Crystal  Space group  Case  Functional  Remark  Result  measured
Sr2ScRuO6  R-3  -  PBEsol  not the ground state; doubtful: the moment doesn't fit the electron count, so bands are partly filled on this k-mesh  average DOS within approximately ±0.4 eV of the Fermi level 0.260 states/eV per atom; electron spin polarization in an energy window around E_F 33.65 %; largest local magnetic moment (spin contribution) 1.528 μ_B  Sr2ScRuO6 (P21/c): ordered moment = 1.97 μB (for Ru, 3 K, neutron powder diffraction)
Zr2TiSn  P4/mmm  Ta substituting for Zr, 1 in 16  r2SCAN+SOC  -  average DOS within approximately ±0.4 eV of the Fermi level 1.160 states/eV per atom  -
Au4GeSb3  Pm-3m  -  r2SCAN  -  average DOS within approximately ±0.4 eV of the Fermi level 0.443 states/eV per atom  -
CaNbIr2Zn  F222  -  PBEsol+SOC  -  average DOS within approximately ±0.4 eV of the Fermi level 0.542 states/eV per atom  -
SrCrNiP2  I-4m2  neutral strontium vacancy, 25-atom cell  PBEsol  -  average DOS within approximately ±0.4 eV of the Fermi level 0.551 states/eV per atom; electron spin polarization in an energy window around E_F -14.86 %; total spin moment m_s of the cell 4.954 μ_B; largest local magnetic moment (spin contribution) 1.082 μ_B  -
Sc5CSe4  I4/m  -  r2SCAN+rVV10  -  average DOS within approximately ±0.4 eV of the Fermi level 0.458 states/eV per atom  -
CaTi2O4  Cmcm  yttrium-for-calcium substitution, 1 in 6  r2SCAN+D3(BJ)-ATM+SOC  -  average DOS within approximately ±0.4 eV of the Fermi level 0.433 states/eV per atom  -
Pd3NiGe4  Pm  -  optB88-vdW  -  average DOS within approximately ±0.4 eV of the Fermi level 0.319 states/eV per atom  -
Zr4VCN4  P1  neutral zirconium vacancy (site 1 of 4), 30-atom cell  LDA  -  average DOS within approximately ±0.4 eV of the Fermi level 0.342 states/eV per atom  -
ordered Hf0.5Zr0.5Cr2  F-43m  scandium-for-hafnium substitution, 1 in 4  rMS-RPBEl  -  average DOS within approximately ±0.4 eV of the Fermi level 0.859 states/eV per atom  -
hexagonal Ta2N  P-31m  -  PBEsol  -  average DOS within approximately ±0.4 eV of the Fermi level 0.374 states/eV per atom  -
Mg3Pd12Al  P4/mmm  neutral Pd vacancy (site 4 of 5), 32-atom cell  PBEsol  -  average DOS within approximately ±0.4 eV of the Fermi level 0.788 states/eV per atom  -